Ta2NbC3 (Amm2); GGA-PBE; density of electronic states g(E) within roughly 0.2 eV on either side of the Fermi level 0.792 states/eV per atom
PdPtTe2 (R3m); optB88-vdW; density of electronic states g(E) within roughly 0.2 eV on either side of the Fermi level 0.552 states/eV per atom; mean magnitude of the group velocity on the Fermi surface 6.821 10⁵ m/s
IrAl2 (P4/mmm); DFT-LDA; density of electronic states g(E) within roughly 0.2 eV on either side of the Fermi level 0.317 states/eV per atom; mean magnitude of the group velocity on the Fermi surface 8.615 10⁵ m/s
NbCo2Ti (P4/mmm); GGA-PBE; density of electronic states g(E) within roughly 0.2 eV on either side of the Fermi level 0.732 states/eV per atom; mean magnitude of the group velocity on the Fermi surface 3.125 10⁵ m/s
ZnAl2 (I4/mcm); DFT-LDA; density of electronic states g(E) within roughly 0.2 eV on either side of the Fermi level 0.355 states/eV per atom
Hf2TiIrSi4 (Pm), uniaxial strain ∥ [010]: -2.25%; r²SCAN; density of electronic states g(E) within roughly 0.2 eV on either side of the Fermi level 0.377 states/eV per atom; strain energy per atom 3.901 meV atom⁻¹; uniaxial normal stress (compression negative) -3.574 GPa
MgSnP2C2 (Pmm2); DFT-LDA (remark: doubtful: it relaxed to a cell whose proportions differ from the given one's by over 8%); density of electronic states g(E) within roughly 0.2 eV on either side of the Fermi level 0.331 states/eV per atom
MoFeB (P-62m); revPBE; density of electronic states g(E) within roughly 0.2 eV on either side of the Fermi level 0.479 states/eV per atom; spin polarization near EF 15.86 %; maximum spin magnetic moment on a single atom 1.159 Bohr magnetons
GeZrCSn (P3m1); rev-vdW-DF2; density of electronic states g(E) within roughly 0.2 eV on either side of the Fermi level 0.625 states/eV per atom
NbCrN2 (P4/mmm), uniaxial strain ∥ [100]: +3%; r²SCAN; density of electronic states g(E) within roughly 0.2 eV on either side of the Fermi level 0.457 states/eV per atom; mean magnitude of the group velocity on the Fermi surface 5.767 10⁵ m/s; spin polarization near EF 17.52 %; maximum spin magnetic moment on a single atom 2.906 Bohr magnetons
In (P63/mmc); GGA-PBEsol; density of electronic states g(E) within roughly 0.2 eV on either side of the Fermi level 0.448 states/eV per atom
KTiOTe (Pmm2), +2% biaxial strain in the (010) plane; GGA-PBE; density of electronic states g(E) within roughly 0.2 eV on either side of the Fermi level 0.530 states/eV per atom; mean magnitude of the group velocity on the Fermi surface 1.729 10⁵ m/s; spin polarization near EF 82.56 %; maximum spin magnetic moment on a single atom 0.886 Bohr magnetons; strain energy per atom 4.352 meV atom⁻¹; mean biaxial stress (tension positive) 1.275 GPa
AgCoAl (I4mm), biaxially strained by +4.5% in the (001) plane; GGA-PBEsol; density of electronic states g(E) within roughly 0.2 eV on either side of the Fermi level 0.523 states/eV per atom; strain energy per atom 25.23 meV atom⁻¹; mean biaxial stress (tension positive) 6.584 GPa
WSiC2 (P6_3mc), biaxially strained by -3.6% in the (10-10) plane; GGA-PBE; density of electronic states g(E) within roughly 0.2 eV on either side of the Fermi level 0.442 states/eV per atom; strain energy per atom 44.94 meV atom⁻¹; mean biaxial stress (tension positive) -16.48 GPa
CeIr5 (P6/mmm), at 5 gigapascals; GGA-PBEsol; density of electronic states g(E) within roughly 0.2 eV on either side of the Fermi level 1.195 states/eV per atom
inverse perovskite La3InN, +2.4% equibiaxial strain in (001), other strain components zero; MS2; density of electronic states g(E) within roughly 0.2 eV on either side of the Fermi level 0.489 states/eV per atom
CoPd (R-3m), at 3 GPa; AM05; density of electronic states g(E) within roughly 0.2 eV on either side of the Fermi level 1.097 states/eV per atom; mean magnitude of the group velocity on the Fermi surface 3.546 10⁵ m/s; spin polarization near EF -73.90 %; maximum spin magnetic moment on a single atom 1.875 Bohr magnetons [lab value: Co0.5Pd0.5 (alloy, Fm-3m) at ambient pressure: ordered moment = 1.97 μB (for Co, magnetic diffuse neutron scattering)]
GeZn2PSb (P4mm); GGA-PBE; density of electronic states g(E) within roughly 0.2 eV on either side of the Fermi level 0.328 states/eV per atom
Mn4HgPb (P-6m2); WC; density of electronic states g(E) within roughly 0.2 eV on either side of the Fermi level 0.900 states/eV per atom; spin polarization near EF 16.50 %; maximum spin magnetic moment on a single atom 3.388 Bohr magnetons
rock-salt lanthanum monosulphide; vdW-DF-cx; density of electronic states g(E) within roughly 0.2 eV on either side of the Fermi level 0.548 states/eV per atom; mean magnitude of the group velocity on the Fermi surface 7.327 10⁵ m/s
purple plague (gold dialuminide) (Fm-3m), keeping the AuGa2 lattice; r2SCAN+D4; density of electronic states g(E) within roughly 0.2 eV on either side of the Fermi level 0.298 states/eV per atom; mean magnitude of the group velocity on the Fermi surface 11.24 10⁵ m/s; G_VRH 43.77 GPa; Young's modulus (Voigt–Reuss–Hill average) 114.5 GPa; elastic modulus C11 140.3 GPa; elastic modulus C12 79.30 GPa
VSnS2Se2, two-dimensional crystal, uniaxial strain of +1.5% in the sheet plane, transverse to the shortest primitive vector, no Poisson relaxation; GGA-PBE; density of electronic states g(E) within roughly 0.2 eV on either side of the Fermi level 0.509 states/eV per atom; spin polarization near EF 60.19 %; maximum spin magnetic moment on a single atom 0.912 Bohr magnetons; strain energy per atom 1.546 meV atom⁻¹; uniaxial membrane stress (negative in compression) 0.968 N/m
Pd2Ni2SiGe3 (Pm), uniaxial strain ∥ [100]: -1.5%; GGA-PBEsol; density of electronic states g(E) within roughly 0.2 eV on either side of the Fermi level 0.359 states/eV per atom; strain energy per atom 1.690 meV atom⁻¹; uniaxial normal stress (compression negative) -2.353 GPa
Pt6GeSi2 (P-62m), -2% biaxial strain in the (0001) plane; GGA-PBE; density of electronic states g(E) within roughly 0.2 eV on either side of the Fermi level 0.237 states/eV per atom; mean biaxial stress (tension positive) -2.449 GPa